| Compound | Space group | System | Theory | Remark | Computed smallest direct gap [eV] | expt. |
|---|---|---|---|---|---|---|
| rutile-type SiO₂ | - | (101)-oriented surface, 4.5 Å film | HSE06@PBE | - | 7.151 | bulk SiO2 (P42/mnm): optical gap = 8.75 eV (single crystal, 290 K, optical absorption threshold) |
| hexagonal NaMo₃S₃ | P6₃/m | (0001)-oriented surface, 4.4 Å film | PBE | doubtful: the gap is so narrow that the bands may be crossed or inverted | 0.126 | - |
| tetragonal Ag₂IBr | P4/nmm | (100)-oriented surface, 4.3 Å film | HSE06@PBE | - | 3.084 | - |
| rhombohedral BiI₃ | R3̄ | 2D sheet, 1 layer | LDA (VWN) | - | 2.527 | bulk BiI3 (R-3): smallest direct gap = 1.96 eV (single crystal, spectroscopic ellipsometry) |
| monoclinic W₄SSe₇ | Cm | - | SCAN | - | 1.534 | - |
| orthorhombic Ga₄AlP₅ | Imm2 | (100)-oriented surface, 3.9 Å film | revPBE | - | 2.093 | - |
| monoclinic ZnWO₄ | - | (001)-oriented surface, 7.5 Å film | HSE06@PBE | - | 4.750 | - |
| rhombohedral GaAlO₃ | R3̄ | (0001)-oriented surface, 8.9 Å film | HSE06@PBE | - | 5.244 | GaAlO3 (alloy, R-3c): band gap = 6.45 eV (film, XPS energy-loss onset) |
| ZrGeO4 | Cmmm | (010) surface, 6.7 Å film | HSE06@PBE | - | 3.690 | - |
| rhombohedral Zn₂AsBr | R3m | (112̄0)-oriented surface, 4.0 Å film | WC | - | 2.843 | - |
| orthorhombic HInO₂ | Pmn2₁ | - | HSE06@PBE | - | 3.209 | optical gap = 3.7 eV (at an unstated temperature, by diffuse reflectance, on a powder) |
| rhombohedral Ga₂TeSe | R3m | - | r2SCAN+D4 | - | 0.641 | GaTe0.5Se0.5 (alloy, monoclinic, C2/m): band gap = 1.8 eV (nanostructure, photoluminescence) |
| orthorhombic KNa₂Cl₃ | Immm | - | PBEsol | - | 4.882 | - |
| BiSbSTe2 | R3m | sheet, 2 layers | LDA (VWN) | - | 0.430 | - |
| rhombohedral MgZnO₂ | R3m | (112̄0)-oriented surface, 8.1 Å film | HSE06@PBE | - | 3.783 | MgZnO2 (alloy, P63mc): band gap = 4.5 eV (film) |
| rhombohedral YZnPO | R3̄m | - | PBEsol | - | 1.262 | - |
| GaP | - | (110)-oriented surface, 11.5 Å film | PBE0@PBE | - | 3.103 | bulk GaP (zincblende, F-43m): smallest direct gap = 2.78 eV (300 K, at zone centre) |
| NaCl-type CaS | - | (001)-oriented surface, 8.5 Å film | HSE03 | - | 3.333 | bulk CaS (NaCl type, Fm-3m): smallest direct gap = 5.34 eV (single crystal, 2 K, direct gap at X point) |
| monoclinic WMo₂S₃Se₃ | Cm | - | PBE | - | 1.442 | - |
| orthorhombic GeAsSe | Pnna | 2D sheet, 3 layers | HSE06@PBE | - | 2.593 | - |
| rhombohedral InAlN₂ | R3m | (112̄0)-oriented surface, 5.0 Å film | HSE06@PBE | - | 1.708 | Al0.5In0.5N (alloy, wurtzite, P63mc): optical gap = 2.56 eV (film, sputtered on sapphire, degenerate n-type 10^20-10^21 cm-3, Burstein-Moss shifted) |
| CsAuBr3 perovskite | I4/mmm | - | PBE | - | 0.796 | optical gap = 1.6 eV (distorted perovskite, optical reflectivity) |
| trigonal La₂YLuO₆ | P3m1 | - | PBE | - | 3.595 | - |
| orthorhombic InAl₂SbAs₂ | Imm2 | - | HSE06 | - | 1.236 | - |
| tetragonal AgReO₄ | I4₁/a | (001)-oriented surface, 8.5 Å film | HSE06@PBE | - | 3.842 | - |
| monoclinic BiSb₃Se₃Te₃ | Cm | (010)-oriented surface, 4.2 Å film | PBE+D3(BJ) | - | 1.615 | - |
| tetragonal ScInN₂ | P4/mmm | (110)-oriented surface, 9.1 Å film | HSE06 | - | 1.605 | - |
| monoclinic Bi₄SSe₅ | C2/m | 2D sheet, 1 layer | HSE06@PBE | - | 1.745 | - |
| GeSiO4 | Cmmm | (010) surface, 9.2 Å film | HSE06@PBE | - | 3.949 | - |
| trigonal Al₆As₅P | P31m | (101̄0)-oriented surface, 18.1 Å film | HSE06 | - | 2.331 | - |
| CdSe | - | (110)-oriented slab, about 13 Å thick | HSE06@PBE | - | 1.807 | - |
| alpha-LiGaO₂ | - | - | WC | - | 4.166 | LiGaO2 (orthorhombic, Pna21): band gap = 5.6 eV |